| formula | symmetry | case | functional | remark | result | observed |
|---|---|---|---|---|---|---|
| Y2FeAlO6 | P4/mmm | - | PBE | - | density of electronic states g(E) within roughly 0.2 eV on either side of the Fermi level 0.250 states/eV per atom; spin polarization ratio near the Fermi energy -59.30 % | - |
| Sr4CuCoN4 | C2/m | +1% biaxial strain in the (001) plane | PBEsol | doubtful | average in-plane stress (σxx + σyy)/2 (tensile > 0) 1.471 GPa | - |
| ZrPtSi2 | Pmc2_1 | - | PET-OMAD-S (machine-learned potential) | - | cell volume per atom 16.2 A^3/atom | - |
| Ag6GaSb | Pmm2 | - | r²SCAN | - | density of electronic states g(E) within roughly 0.2 eV on either side of the Fermi level 0.248 states/eV per atom | - |
| purple plague (Al2Au) | - | - | BLYP | - | lowest q = 0 optical phonon frequency ν_opt (minus sign if imaginary) 208.0 cm⁻¹ | - |
| K2TiTeO6 | Amm2 | - | r²SCAN | - | calculated bandgap energy 0.00 eV | - |
| zinc-blende GaSb | F-43m | - | PET-OMat-S+D3(BJ) (machine-learned potential) | - | Hill shear modulus 30.75 GPa; E_Hill 76.18 GPa; C11 76.79 GPa; C12 34.56 GPa; C44 39.55 GPa; νH 0.239 | shear modulus = 35.4 GPa (zincblende, isotropic polycrystal average), Young's modulus = 85 GPa (polycrystal, 298 K), C11 = 88.4 GPa (at 298 K, from ultrasonic wave velocities), C12 = 40.23 GPa (cubic), C44 = 43.3 GPa (zincblende, single crystal), Poisson's ratio = 0.248 (isotropic average of measured elastic constants) |
| NaCuSe | P4/nmm | - | PBEsol | doubtful: the gap is so narrow that the bands may be crossed or inverted | calculated bandgap energy 0.02 eV | - |